First-principles data

1. Ba2LaRuO6 (No. 148), +2% uniaxial strain along [11-20]: DFT (r2SCAN) (remark: not the ground state) largest spin moment on one atom 1.818 μB, energy relative to the unstrained cell 2.048 meV/atom, uniaxial stress, positive in tension 2.385 GPa; vs experiment: unstrained Ba2LaRuO6 (P-1): ordered moment = 1.96 μB (powder, for Ru, neutron diffraction)
2. CuF3 (C2/m), -2.4% biaxial strain in the (001) plane: r²SCAN+rVV10 largest spin moment on one atom 1.206 μB, energy relative to the unstrained cell 6.839 meV/atom, mean in-plane stress, positive in tension -3.963 GPa